* BSb, 2D form: HSE06@PBE IP 4.60 eV
* LiV8O13 in No. 1: PBE+U ΔE_f -2.46 eV/atom
* MgNiPCl in I-4m2: RPBE mean density of states in a window of roughly ±0.2 eV centred on E_F 0.819 states/eV per atom
* alpha-Al2O3 in R-3c, at 10 GPa: DFT (LDA) min. optical phonon freq. at Γ (imag. as negative) 326.2 cm-1
* InGa2AlSb4 in Pmm2: DFT (LDA) mean atomic volume 29.7 A^3/atom
* C40 CrSi2, at 4.5 GPa: PET-OMat-S+D3(BJ) (machine-learned potential) mean atomic volume 11.2 A^3/atom [lab value: CrSi2 (P6422) at ambient pressure: volume 12.02 Å³/atom (diffraction)]
* PdNi in P-6m2, +1.5% biaxial strain in the (10-10) plane: DFT (PBE) unit-cell edge length c 4.293 angstrom, volumetric mass density 10.08 g/cm^3, average nearest-neighbor distance ⟨d_NN⟩ 2.651 angstrom, minimum first-shell distance around Ni 2.651 angstrom, maximum first-shell bond length around nickel 2.746 angstrom, perpendicular strain ε_⊥ along the (10-10) normal -1.571 %
* CdI2-type HfSe2, +3% biaxial strain in the (0001) plane, other dimensions held: PBE+D3(BJ) min. optical phonon freq. at Γ (imag. as negative) 95.95 cm-1
* L10 NiFe, +0.5% uniaxial strain along [100]: optB88-vdW mean atomic volume 11.2 A^3/atom [lab value: unstrained NiFe (P4/mmm): volume 11.49 Å³/atom (diffraction)]
* Sb2SeTe2, 2D form, -0.5% biaxial strain in its plane: DFT (PBE) min. optical phonon freq. at Γ (imag. as negative) 46.60 cm-1
* LiAg2Al in No. 123, +1.5% biaxial strain in the (001) plane: DFT (PBE) perpendicular strain ε_⊥ along the (001) normal -1.049 %
* rock-salt TiC in No. 225: GFN1-xTB (tight binding) (remark: without LO-TO splitting) maximum zone-center phonon frequency (no LO-TO splitting) 379 cm-1
* TaTiSi2 in No. 65, -1% biaxial strain in the (001) plane: DFT (PBEsol) maximum first-shell bond length around titanium 2.888 angstrom, perpendicular strain ε_⊥ along the (001) normal 1.010 %
* HfTaCSn in No. 25: DFT (PBE) mean atomic volume 20.1 A^3/atom
* InTe, 2D form: DFT (PBEsol) IP 5.04 eV
* VSe2, 2D form: DFT (PBEsol) (remark: without LO-TO splitting) maximum zone-center phonon frequency (no LO-TO splitting) 352 cm-1
* PbTi2SnO6 in No. 225: hybrid DFT (HSE06) computed lowest direct bandgap 2.296 eV
* GaAl3O6 in No. 146, +4.5% shear strain between [1-100] and [11-20]: DFT (r2SCAN) (remark: doubtful: it includes the strain energy of another functional's geometry) E(ε) − E(0) 7.868 meV atom⁻¹
* Pr3GaC in No. 221: WC magnetization M 1.48 μB/atom
* La2TiGaO6 in No. 123, at 10 GPa: CHGNet 0.3.0 (machine-learned potential) mean atomic volume 11.6 A^3/atom
* NiAs-type MnTe, -3% biaxial strain in the (0001) plane: DFT (PBE) cell parameter a 3.964 angstrom, unit-cell edge length c 6.571 angstrom, volumetric mass density 6.778 g/cm^3, average nearest-neighbor distance ⟨d_NN⟩ 2.817 angstrom, minimum first-shell distance around Mn 2.817 angstrom, maximum first-shell bond length around manganese 3.286 angstrom [lab value: unstrained MnTe (NiAs type, P63/mmc): a = 4.12, c = 6.7 Å (composition may deviate from nominal); unstrained MnTe (hexagonal, P63/mmc): density 6 g/cm³ (298 K)]
* KSrCO3F in No. 187, +3% biaxial strain in the (11-20) plane: PBE0@PBE computed electronic band gap 6.44 eV [lab value: unstrained KSrCO3F (P-6m2): optical gap 6.36 eV (single crystal, UV transmission cut-off wavelength)]
* CuCaAlAs2 in No. 47: DFT (PBE) ΔE_f -0.16 eV/atom
* BaCd2PAs in No. 99: PET-OMAD-S (machine-learned potential) mean atomic volume 29.0 A^3/atom